DFT results

We ran PBE+rVV10L on Janus SnSSe (P3m1) (remark: doubtful: it includes the strain energy of another functional's geometry) and found that its formation energy is -0.39 eV per atom.
We ran rSCAN on Cu2SbBr (P3m1) (remark: doubtful: it includes the strain energy of another functional's geometry) and found that its formation energy is -0.06 eV per atom.
When InSe (F-43m) is calculated with PET-MAD-S 1.6 (machine-learned potential) (remark: doubtful: it includes the strain energy of another functional's geometry), the formation energy is -0.31 eV per atom. As measured, InSe (R3m) has a formation enthalpy of -118 kJ/mol (at 298 K).
We ran PBE on HfSi4C3Ge2 (P3m1) (remark: doubtful: it includes the strain energy of another functional's geometry) and found that its formation energy is 0.01 eV per atom.
We ran PET-OMat-S (machine-learned potential) on Re4Te7S (Cm) (remark: doubtful: it includes the strain energy of another functional's geometry) and found that its formation energy is 0.04 eV per atom.
When Zn2MoWO8 (I-4) is calculated with PBE, the formation energy is -1.77 eV per atom.
We ran PBEsol on HfZrSiTa (Pm) and found that its formation energy is -0.28 eV per atom.
We ran PET-OMat-S (machine-learned potential) on As2PCl (P3m1) (remark: doubtful: it includes the strain energy of another functional's geometry) and found that its formation energy is -0.06 eV per atom.
We ran PBE on AgAlSe2 (Pm) (remark: doubtful: it includes the strain energy of another functional's geometry) and found that its formation energy is -0.22 eV per atom.
We ran PBEsol on a freestanding sheet of WSeTe and found that its formation energy is -0.30 eV per atom.
When Ga5AlBi6 (P3m1) is calculated with LDA (remark: doubtful: it includes the strain energy of another functional's geometry), the formation energy is 0.08 eV per atom.
When Al4N3As (P3m1) is calculated with PET-MAD-S 1.6 (machine-learned potential) (remark: doubtful: it includes the strain energy of another functional's geometry), the formation energy is -0.79 eV per atom.